First-principles data

Formula & Symmetry & System & Method & Remark & Result & observed \\
\hline
Zr2IrRu3 & R-3m & - & PET-OMat-S (machine-learned potential) & - & bulk modulus 223 GPa & - \\
CdHgZn$_3$Se$_5$ & Imm2, orthorhombic & - & HSE03 & - & calculated smallest direct gap 1.278 eV & - \\
C$_5$FeO$_5$ & C2/c, monoclinic & at 1 GPa & r2SCAN+D3(BJ) & doubtful: two programs disagree under rVV10 & mean electron effective mass 3.62 electron masses & - \\
SrCaCd$_2$O$_4$ & I4/mmm, tetragonal & - & AM05 & doubtful: it includes the strain energy of another functional's geometry & formation energy -1.76 eV per atom & - \\
Ca$_8$Bi$_3$SbO$_2$ & Amm2, orthorhombic & - & MACE-MPA-0 (machine-learned potential) & - & lowest optical phonon at the zone centre (negative if imaginary) 59.37 cm⁻¹ & - \\
C$_6$H$_6$BrN & P2$_1$/m, monoclinic & at 1.5 GPa & r2SCAN+D3(BJ) & - & lowest optical phonon at the zone centre (negative if imaginary) 31.20 cm⁻¹ & - \\
MgHgCdS$_3$ & P3m1, trigonal & on the lattice of MgHgZnS3 & PBE0 & - & calculated band gap 2.52 eV & - \\
CoCu2 & P-3m1 & - & BLYP & - & net magnetic moment 0.53 μB per atom & - \\
BS & P-3m1 & - & r2SCAN+D3(BJ) & - & calculated band gap 2.32 eV & BS (rhombohedral layered r-BS, R-3m): band gap = 3.1 eV (powder, 300 K, UV-visible absorption spectroscopy) \\
ZrMnPt$_2$ & Pmmm, orthorhombic & - & DFT (r2SCAN) & not the ground state & net magnetic moment 0.00 μB per atom & - \\
C$_2$H$_4$S$_2$ & Pna2$_1$, orthorhombic & +1.5% shear strain between [010] and [100] & PET-OMAD-S+D3(BJ) (machine-learned potential) & doubtful: it relaxed to a cell whose proportions differ from the given one's by over 8% & energy relative to the unstrained cell 0.200 meV/atom; shear stress 0.029 GPa & - \\
TaAg & P4/nmm, tetragonal & - & WC & - & density of states within about 0.2 eV of the Fermi level 0.822 states/eV per atom; mean Fermi velocity 4.076 10⁵ m/s & - \\
Sr2FeMoO6 & I4/mmm & - & hybrid DFT (HSE06) & doubtful & net magnetic moment 0.40 μB per atom & saturation moment per atom = 0.3 μB (double perovskite, polycrystal, reduced by Fe/Mo antisite disorder) \\
Ba$_2$Al$_2$O$_5$ & P4/mmm, tetragonal & - & hybrid DFT (HSE06) & - & mean electron effective mass 0.66 electron masses & - \\
CoAg$_2$CuSn$_2$ & Immm, orthorhombic & - & SevenNet-l3i5 (machine-learned potential) & not the ground state & volume 18.4 Å³ per atom & - \\
CaRhC & P4$_2$/mmc, tetragonal & - & DFT (PBEsol) & - & density of states within about 0.2 eV of the Fermi level 0.489 states/eV per atom & - \\